Calculated properties

| Crystal | Space group | Case | Functional | Remark | Maximum spin magnetic moment on a single atom [Bohr magnetons] | experiment |
|---|---|---|---|---|---|---|
| NaCrO2 | C2/m | - | rSCAN | - | 2.811 | - |
| Y₂GeSiO₇ | Cm | N at the O position (site 5 of 5), 1 in every 21 substituted | GGA-PBE | doubtful | 0.278 | - |
| TiRhCl₆ | C2 | ultrathin sheet, layer number N = 1 | DFT-LDA | doubtful: the cell's symmetry or starting geometry may have kept it from a lower structure | 0.556 | - |
| NaMnAs | P4/nmm | - | GGA-PBE | - | 3.428 | ordered moment 4.01 μB (powder, for Mn, 14 K, neutron diffraction) |
| cubic Mo₄GaS₈ | - | - | vdW-DF | - | 0.183 | - |
| CrOBr | Pmmn | - | DFT-LDA | - | 3.078 | - |
| Sr₂ZrMnO₆ | P4/mmm | - | HSE | not the ground state | 2.630 | - |
| silver chromium diselenide (11-20) | R3m | 5.6 Å thick layer | GGA-PBE | - | 2.948 | - |
| europium sulphide (001) | Fm-3m | 8.6 Å thick layer | GGA-PBEsol | - | 6.585 | - |
| ordered W₀.₇₅Mo₀.₂₅O₃ | P4 | neutral W vacancy (site 3 of 3), 32-site supercell | GGA-PBE | - | 0.277 | - |
| Cs₂MoTlF₆ (110) | Fm-3m | 10.1 Å thick layer | GGA-PBE | - | 1.680 | - |
| Cs₂NiO₂ (110) | I4/mmm | 12.3 Å thick layer | GGA-PBEsol | - | 1.189 | - |